Simulation summary

B4 K1 O10 Tl3 Zn2 (P-1, #2) by DFT-r2SCAN -> volume 15 Å³ per atom
Cu1 Te1 (R-3m, #166) by DFT-r2SCAN -> volume 24 Å³ per atom; vs measured: Cu1 Te1 (Pmmn): volume 22.45 Å³/atom (diffraction)
KVF6 (Ia-3) by DFT-r2SCAN -> volume 15 Å³ per atom
MgPt2Ga (I4/mmm) by DFT-r2SCAN -> volume 15 Å³ per atom